Computed values

Compound; Space group; System; Method; Remark; Result; experiment
Ge₂InBiTe₅; P3m1; -; DFT-LDA; -; electronic DOS in a window of about ±0.2 eV centered on the Fermi energy 0.328 states/eV per atom; -
ordered Ga₀.₇₅Al₀.₂₅N; P3m1; +0.5% (101̄0) biaxial strain; HSE06@PBE; -; calculated minimum vertical band gap 3.550 eV; Ga0.75Al0.25N (alloy, P63mc): band gap 3.95 eV (film, 106 nm, 300 K, spectroscopic ellipsometry)
Li₂IrZn; F4̄3m; -; DFT (PBEsol); -; "elastic stiffness c44 71.02 GPa; Poisson's ratio (Voigt–Reuss–Hill average) 0.336"; -
TiMoH; Cm; -1.6% (100) biaxial strain; DFT (PBE); -; "electronic DOS in a window of about ±0.2 eV centered on the Fermi energy 0.739 states/eV per atom; avg. Fermi velocity vF 3.451 10⁵ m/s; total energy per atom referenced to zero strain 5.863 meV atom⁻¹; average in-plane stress (σxx + σyy)/2 (tensile > 0) -4.678 GPa"; -
Ti3TaO8; P2/m; -; DFT-LDA; doubtful: it includes the strain energy of another functional's geometry; formation energy from the elements -3.30 eV per atom; -
WSTe; Cm; [100] axis strained by -2.4%, remaining dimensions unchanged; DFT-LDA; -; mh* (harmonic average over directions) 0.914 m_e; -
indium tantalate; Cmmm; +1% (100) biaxial strain; DFT (PBE); -; calculated minimum vertical band gap 2.398 eV; -
ordered Ta₁.₅Nb₀.₅S₅; P4mm; -; DFT (PBEsol); -; electronic DOS in a window of about ±0.4 eV centered on the Fermi energy 0.457 states/eV per atom; -